{"compound": "Zn₂HfO₄", "space_group": "C2/m, no. 12", "system": "+1% (010) biaxial strain", "method": "HSE06 hybrid DFT", "cell length a [Å]": 11.29, "unit-cell parameter b [Å]": 3.236, "c [Å]": 5.236, "density ρ [g/cm³]": 6.769, "mean nearest-neighbour distance [Å]": 1.961, "d_min(Zn–first shell) [Å]": 1.912}
{"compound": "Mg₃Y", "space_group": "Pm3̄m, no. 221", "method": "GGA-PBEsol", "cell length a [Å]": 4.627, "density ρ [g/cm³]": 2.712, "mean nearest-neighbour distance [Å]": 3.272}
{"compound": "MgCd₄S₂Se₃", "space_group": "R3m, no. 160", "method": "r2SCAN meta-GGA", "cell length a [Å]": 4.232, "c [Å]": 52.01, "density ρ [g/cm³]": 4.787, "mean nearest-neighbour distance [Å]": 2.572, "d_min(Mg–first shell) [Å]": 2.530, "maximum first-shell bond length around magnesium [Å]": 2.574}
{"compound": "CdSb₂", "space_group": "I4₁22, no. 98", "system": "-0.75% (110) biaxial strain", "method": "r2SCAN meta-GGA", "cell length a [Å]": 8.702, "c [Å]": 5.036, "density ρ [g/cm³]": 6.201, "mean nearest-neighbour distance [Å]": 2.855, "d_min(Cd–first shell) [Å]": 2.902, "maximum first-shell bond length around cadmium [Å]": 2.910}
{"compound": "Zr₂Ir", "space_group": "I4/mcm, no. 140", "method": "r2SCAN meta-GGA", "cell length a [Å]": 6.504, "c [Å]": 5.779, "density ρ [g/cm³]": 10.18, "mean nearest-neighbour distance [Å]": 2.805, "d_min(Zr–first shell) [Å]": 2.805, "maximum first-shell bond length around zirconium [Å]": 3.668, "measured": "a = 6.51 Å (polycrystal, powder X-ray diffraction)"}
{"compound": "Cu3AsS4", "space_group": "P-43m", "system": "+3% biaxial strain in the (111) plane", "method": "r2SCAN meta-GGA", "cell length a [Å]": 5.326, "density ρ [g/cm³]": 4.335, "mean nearest-neighbour distance [Å]": 2.277, "d_min(S–first shell) [Å]": 2.277, "maximum first-shell bond length around sulfur [Å]": 2.359, "out-of-plane strain ε⊥ for the (111) orientation [%]": -2.237, "measured": "unstrained Cu3AsS4 (enargite, Pmn21): density 4.45 g/cm³ (natural mineral)"}
{"compound": "HfZrO4", "space_group": "Cmmm", "system": "at 9 GPa", "method": "r2SCAN meta-GGA", "cell length a [Å]": 6.741, "unit-cell parameter b [Å]": 6.754, "c [Å]": 3.208, "density ρ [g/cm³]": 7.587, "mean nearest-neighbour distance [Å]": 2.057, "d_min(Hf–first shell) [Å]": 2.044}
{"compound": "CsIS₃", "space_group": "R3m, no. 160", "method": "r2SCAN meta-GGA", "cell length a [Å]": 7.436, "c [Å]": 10.52, "density ρ [g/cm³]": 3.521, "mean nearest-neighbour distance [Å]": 2.600, "average S nearest-neighbor distance [Å]": 2.317}
{"compound": "Si₃Ge₂Sn", "space_group": "P3m1, no. 156", "method": "HSE06 hybrid DFT", "cell length a [Å]": 4.021, "c [Å]": 9.919, "density ρ [g/cm³]": 4.163, "mean nearest-neighbour distance [Å]": 2.428, "d_min(Si–first shell) [Å]": 2.383, "maximum first-shell bond length around silicon [Å]": 2.595}
{"compound": "monoclinic NiP₂", "method": "r2SCAN meta-GGA", "cell length a [Å]": 6.459, "unit-cell parameter b [Å]": 5.568, "c [Å]": 5.591, "density ρ [g/cm³]": 4.562, "mean nearest-neighbour distance [Å]": 2.193, "conventional-cell β [degrees]": 119.1, "measured": "a = 6.374, b = 5.616, c = 5.629 Å (single crystal, 100 K, single-crystal X-ray diffraction, on the paper's own axes), density 4.62 g/cm³"}
{"compound": "ScHfGe₄", "space_group": "Pm, no. 6", "method": "r2SCAN meta-GGA", "cell length a [Å]": 3.814, "unit-cell parameter b [Å]": 3.751, "c [Å]": 7.809, "density ρ [g/cm³]": 7.878, "mean nearest-neighbour distance [Å]": 2.664, "average distance from Sc to its 10 nearest neighbors [Å]": 2.896}
{"compound": "AgTe₂S", "space_group": "Cm, no. 8", "method": "r2SCAN meta-GGA", "cell length a [Å]": 8.163, "unit-cell parameter b [Å]": 3.887, "c [Å]": 7.188, "density ρ [g/cm³]": 6.112, "mean nearest-neighbour distance [Å]": 2.535, "conventional-cell β [degrees]": 109.7}
{"compound": "ZrIr₂Pt", "space_group": "Cmmm, no. 65", "method": "r2SCAN meta-GGA", "cell length a [Å]": 5.652, "unit-cell parameter b [Å]": 5.654, "c [Å]": 3.921, "density ρ [g/cm³]": 17.78, "mean nearest-neighbour distance [Å]": 2.800, "average distance from Zr to its 12 nearest neighbors [Å]": 2.809}
{"compound": "Li₄AgCl₅", "space_group": "R3m, no. 160", "system": "under uniaxial strain of +1% in the [11̄00] direction", "method": "r2SCAN meta-GGA", "cell length a [Å]": 3.927, "c [Å]": 48.94, "density ρ [g/cm³]": 2.402, "mean nearest-neighbour distance [Å]": 2.376, "d_min(Cl–first shell) [Å]": 2.354, "maximum first-shell bond length around chlorine [Å]": 2.594}
{"compound": "Zr₃SeTe₅", "space_group": "P3m1, no. 156", "method": "r²SCAN+D3(BJ)", "cell length a [Å]": 3.949, "c [Å]": 19.97, "density ρ [g/cm³]": 6.099, "mean nearest-neighbour distance [Å]": 2.854, "d_min(Zr–first shell) [Å]": 2.697, "maximum first-shell bond length around zirconium [Å]": 2.921}
{"compound": "Ga₂S₂Se", "space_group": "Cc, no. 9", "system": "-1% (001) biaxial strain", "method": "HSE06 hybrid DFT", "cell length a [Å]": 11.34, "unit-cell parameter b [Å]": 6.616, "c [Å]": 7.230, "density ρ [g/cm³]": 4.033, "mean nearest-neighbour distance [Å]": 2.274, "d_min(Ga–first shell) [Å]": 2.205}
{"compound": "rock-salt CaSe", "space_group": "Fm-3m", "method": "r2SCAN meta-GGA", "cell length a [Å]": 5.935, "density ρ [g/cm³]": 3.783, "mean nearest-neighbour distance [Å]": 2.967, "average distance from Ca to its 6 nearest neighbors [Å]": 2.967, "measured": "a = 5.91 Å (rocksalt), density 3.8 g/cm³"}
{"compound": "MgAl₂O₄", "space_group": "Cmcm, no. 63", "method": "r2SCAN meta-GGA", "cell length a [Å]": 2.775, "unit-cell parameter b [Å]": 9.170, "c [Å]": 9.372, "density ρ [g/cm³]": 3.962, "mean nearest-neighbour distance [Å]": 1.899, "d_min(O–first shell) [Å]": 1.836, "measured": "a = 2.798, b = 9.253, c = 9.446 Å (single crystal, single-crystal X-ray diffraction, on the paper's own axes); MgAl2O4 (spinel, Fd-3m): density 3.58 g/cm³ (transparent ceramic)"}
{"compound": "BeAg₂I₄", "space_group": "I4̄2m, no. 121", "method": "HSE06 hybrid DFT", "cell length a [Å]": 6.596, "c [Å]": 11.68, "density ρ [g/cm³]": 4.788, "mean nearest-neighbour distance [Å]": 2.543}
{"compound": "ZrTaSnSe₆", "space_group": "P3m1, no. 156", "method": "r²SCAN+rVV10", "cell length a [Å]": 3.704, "c [Å]": 18.65, "density ρ [g/cm³]": 6.481, "mean nearest-neighbour distance [Å]": 2.663}
{"compound": "Al₂BP₂As", "space_group": "P3m1, no. 156", "method": "r2SCAN meta-GGA", "cell length a [Å]": 3.710, "c [Å]": 9.218, "density ρ [g/cm³]": 3.047, "mean nearest-neighbour distance [Å]": 2.188, "d_min(B–first shell) [Å]": 1.969, "maximum first-shell bond length around boron [Å]": 1.969}
{"compound": "Hf3TiC2N2", "space_group": "P4mm", "method": "r2SCAN meta-GGA", "cell length a [Å]": 3.206, "c [Å]": 9.027, "density ρ [g/cm³]": 11.37, "mean nearest-neighbour distance [Å]": 2.192}
{"compound": "HfSe₂", "space_group": "R3̄m, no. 166", "system": "+3% (0001) biaxial strain", "method": "HSE06+D3", "cell length a [Å]": 3.849, "c [Å]": 19.19, "density ρ [g/cm³]": 6.806, "mean nearest-neighbour distance [Å]": 2.685, "d_min(Se–first shell) [Å]": 2.685, "maximum first-shell bond length around selenium [Å]": 2.685, "measured": "unstrained HfSe2 (P-3m1): density 7.46 g/cm³"}
{"compound": "Al₄Sb₃As", "space_group": "R3̄m, no. 166", "system": "at 6 GPa", "method": "r2SCAN meta-GGA", "cell length a [Å]": 3.808, "c [Å]": 39.32, "density ρ [g/cm³]": 5.530, "mean nearest-neighbour distance [Å]": 2.706, "d_min(Al–first shell) [Å]": 2.609, "maximum first-shell bond length around aluminum [Å]": 2.822}